{"formula": "Cu5S4Te", "sg": "R3m", "xc": "MACE-MPA-0 (machine-learned potential)", "formation energy [eV per atom]": -0.16}
{"formula": "antiperovskite Sc3InN", "sg": "Pm-3m, cubic", "xc": "mBEEF", "volume [Å³ per atom]": 17.9, "measured": "volume 17.60 Å³/atom (diffraction)"}
{"formula": "V2MoO8", "sg": "Cmm2, orthorhombic", "case": "-2% uniaxial strain along [001]", "xc": "CAM-B3LYP", "computed band gap [eV]": 5.07}
{"formula": "BaSrMgIn", "sg": "F-43m, cubic", "xc": "BEEF-vdW", "volume [Å³ per atom]": 37.8}
{"formula": "ordered Ba0.25Sr0.75ClBr", "sg": "I4mm, tetragonal", "xc": "WC", "remark": "doubtful: it includes the strain energy of another functional's geometry", "energy of mixing from SrClBr and BaClBr in the P4/nmm structure [meV/atom]": 4.806}
{"formula": "Sr2ZnS2F2", "sg": "P-4m2", "xc": "r²SCAN", "mean electron effective mass [electron masses]": 0.35}
{"formula": "Ti3GaN", "sg": "Pm-3m, cubic", "xc": "optB88-vdW", "density of states within about 0.4 eV of the Fermi level [states/eV per atom]": 1.115}
{"formula": "ordered Ga0.75Al0.25As0.75Sb0.25", "sg": "R3m, rhombohedral", "xc": "DFT-LDA", "shear modulus (Hill average) [GPa]": 39.39, "Young's modulus (Hill average) [GPa]": 98.92, "elastic constant C11 [GPa]": 125.4, "elastic constant C12 [GPa]": 43.50, "elastic constant C13 [GPa]": 33.17, "elastic constant C33 [GPa]": 136.7}
{"formula": "ordered LaRuSi0.25Ge0.75", "sg": "I4mm, tetragonal", "xc": "PET-OMAD-S (machine-learned potential)", "shear modulus (Hill average) [GPa]": 30.42, "Young's modulus (Hill average) [GPa]": 81.04, "highest zone-centre vibration of the computed cell [cm⁻¹]": 333.0, "energy of mixing from LaRuGe and LaRuSi in the P4/nmm structure [meV/atom]": -0.715, "Poisson's ratio (Hill average)": 0.332, "longitudinal speed of sound in a polycrystal [km/s]": 3.935}
{"formula": "MgY3O", "sg": "Pm-3m", "xc": "r²SCAN", "volume [Å³ per atom]": 22.6}
{"formula": "Ge3Si2C", "sg": "P3m1, trigonal", "case": "+1.6% biaxial strain in the (11-20) plane", "xc": "DFT-LDA", "volume [Å³ per atom]": 18.3}
{"formula": "C54 niobium disilicide", "xc": "r²SCAN", "lowest optical phonon at the zone centre (negative if imaginary) [cm⁻¹]": 200.2}
{"formula": "CaAu2Ge2", "sg": "I4/mmm", "xc": "r2SCAN+rVV10", "volume [Å³ per atom]": 20.2, "measured": "volume 20.08 Å³/atom (diffraction)"}
{"formula": "CsH2I", "sg": "Pmmn, orthorhombic", "case": "+0.8% biaxial strain in the (001) plane", "xc": "r²SCAN", "volume [Å³ per atom]": 32.0}
{"formula": "Co2TiSi2", "sg": "I4/mmm, tetragonal", "xc": "GGA-PBEsol", "resistivity times mean free path, ρλ (in the basal plane) [10⁻¹⁶ Ω m²]": 14.57, "resistivity times mean free path, ρλ (along c) [10⁻¹⁶ Ω m²]": 7.374, "Poisson's ratio (Hill average)": 0.286, "longitudinal speed of sound in a polycrystal [km/s]": 7.431, "transverse speed of sound in a polycrystal [km/s]": 4.069, "elastic Debye temperature [K]": 582.6}
{"formula": "VRuCoSi3", "sg": "R3m", "case": "-1% biaxial strain in the (0001) plane", "xc": "HISS", "computed band gap [eV]": 0.00}